Calculated properties

compound & symmetry & method & remark & result & measured \\
\hline
Fe2ZrIn & Pmma & r2SCAN & - & field gradient Vzz (Zr) 5.08 ×10²¹ V/m²; field gradient's asymmetry (Zr) 0.43; quadrupole coupling size (Zr) 21.6 MHz; highest NQR line (Zr) 6.27 MHz; field gradient Vzz (In) 5.72 ×10²¹ V/m²; field gradient's asymmetry (In) 0.37 & - \\
Ce$_2$Ru$_2$Y & C2/c, No. 15 & r2SCAN & - & nearest neighbours (Ce–Ru) 2.30 Å; nearest neighbours (Y–Ru) 3.02 Å & - \\
monoclinic manganese indium titanium selenide MnInTiSe3 & P21/m & HSE06 & - & calculated band gap 1.3 eV & - \\
CHfTiZn & R3m, No. 160 & r2SCAN & - & plasma frequency 3.77 eV; rms Fermi velocity 3.90 ×10⁵ m/s; resistivity times mean free path 15.2 ×10⁻¹⁶ Ω m²; lowest plasma frequency 3.05 eV; highest plasma frequency 4.08 eV; resistivity times mean free path along best axis 12.9 ×10⁻¹⁶ Ω m² & - \\
Be$_6$Rh$_5$Zn & Immm, No. 71 & r2SCAN & - & states at the Fermi level per eV per atom of its element (Rh 4d) 0.33; states at the Fermi level per eV per atom of its element (Zn 3d) 0.013 & - \\
Eu4Ge3Si & Pmm2 & r2SCAN & - & plasma frequency 2.32 eV; rms Fermi velocity 2.73 ×10⁵ m/s; resistivity times mean free path 28.9 ×10⁻¹⁶ Ω m²; lowest plasma frequency 1.66 eV; highest plasma frequency 2.85 eV; resistivity times mean free path along best axis 19.3 ×10⁻¹⁶ Ω m² & - \\
Cu$_2$O$_8$Pt$_3$ & C2/m, No. 12 & r²SCAN+U & - & magnetic moment 0.0 μB per atom & - \\
La3RuBi & P63/mmc & r²SCAN+rVV10 & - & reflectance (450 nm) 52 %; reflectance (550 nm) 51 %; reflectance (633 nm) 52 %; reflectance (650 nm) 52 % & - \\
nickel orthotellurate & R$\bar{3}$, No. 148 & r²SCAN+U & - & volume 11 Å³ per atom & Ni3TeO6 (R3): volume = 10.34 Å³/atom (diffraction) \\
CaInIrZn & C2/m, No. 12 & r2SCAN & - & reflectance (450 nm) 51 %; reflectance (550 nm) 57 %; reflectance (633 nm) 56 %; reflectance (650 nm) 56 % & - \\
Pt$_2$Rh$_5$W & I4/mmm, No. 139 & r2SCAN & metallic, and in good metals electrons carry most of the heat & bulk over shear modulus 1.96; longitudinal sound speed 5.50 km/s; transverse sound speed 3.03 km/s; mean sound speed 3.38 km/s; Debye temperature 414 K; minimum lattice thermal conductivity 1.1 W/(m K) & - \\
MnO$_8$RbW$_2$ & C2/m, No. 12 & r²SCAN+U & - & quadrupole coupling size (Mn) 38.4 MHz; highest NQR line (Mn) 11.5 MHz; field gradient Vzz (W) -4.11 ×10²¹ V/m²; field gradient's asymmetry (W) 0.89 & - \\
Li$_3$S$_4$TiTl & P$\bar{4}$3m, No. 215 & r²SCAN+rVV10 & - & electron density of states mass 5.0 m_e; effective density of conduction states at 300 K 2.8e+20 per cm³; distance to the next conduction band 0.25 eV; hole mass 4.6 m_e; hole density of states mass 16 m_e; effective density of valence states at 300 K 1.6e+21 per cm³ & - \\
AgO$_5$TeV & P2$_1$/c, No. 14 & r2SCAN & - & hole mass (at 7° from [10−1]) 1.7 m_e; hole mass (along b) 3.9 m_e; hole mass (at 3° from [101]) 13 m_e & - \\
Ga3Ge & Fm-3m & r2SCAN & - & formation energy 0.3 eV per atom & - \\
H$_8$MnN$_4$S$_4$Sb$_2$ & C2/c, No. 15 & r²SCAN+rVV10 shifted to the HSE06 gap & - & refractive index at long wavelengths 2.35; electronic permittivity 5.51; refractive index at 589 nm 2.52; birefringence at long wavelengths 0.253; birefringence at 589 nm 0.343; onset of direct absorption at 1 per μm 2.51 eV & - \\
Al$_2$GaTi$_2$ & P4/m, No. 83 & r2SCAN & - & volume 16 Å³ per atom & - \\
Hf5Zr3N2 & Ibam & r2SCAN & - & volume 19 Å³ per atom & - \\
Cl$_8$CsH$_2$P & P$\bar{1}$, No. 2 & r²SCAN+rVV10 & - & volume 24 Å³ per atom & - \\
Ca3Co4Si4 & I-43m & r2SCAN & - & plasma frequency 2.25 eV; rms Fermi velocity 2.18 ×10⁵ m/s; resistivity times mean free path 23.2 ×10⁻¹⁶ Ω m² & - \\
Ag$_4$AuLa$_5$ & P4/mmm, No. 123 & r2SCAN & - & states at the Fermi level per eV per atom of its element (La 5d) 1.04; states at the Fermi level per eV per atom of its element (La 4f) 0.12; states at the Fermi level per eV per atom of its element (Ag 4d) 0.066; states at the Fermi level per eV per atom of its element (Au 5d) 0.082 & - \\
O$_{12}$P$_4$Ti & C2/c, No. 15 & r2SCAN & - & electrons per atom (filled shells, Ti 3d) 1.9; band centre from the valence band top (filled shells, Ti 3d) -4.31 eV; electrons per atom (filled shells, P 3p) 1.1; band centre from the valence band top (filled shells, P 3p) -6.02 eV; electrons per atom (filled shells, O 2p) 5.0; band centre from the valence band top (filled shells, O 2p) -3.26 eV & - \\
Al$_2$As$_3$Na$_2$ & P2$_1$/c, No. 14 & r2SCAN & - & energy above hull 0.0 meV/atom; cohesive energy 3.20 eV/atom; density 3.39 g/cm³ & - \\
C6H11NO4 & C2 & r²SCAN+rVV10 & - & gap slope with pressure -103 meV/GPa; calculated gap slope with log volume 1.46 eV; calculated least direct gap slope with log volume 1.46 eV; hydrostatic bulk modulus 14.1 GPa & - \\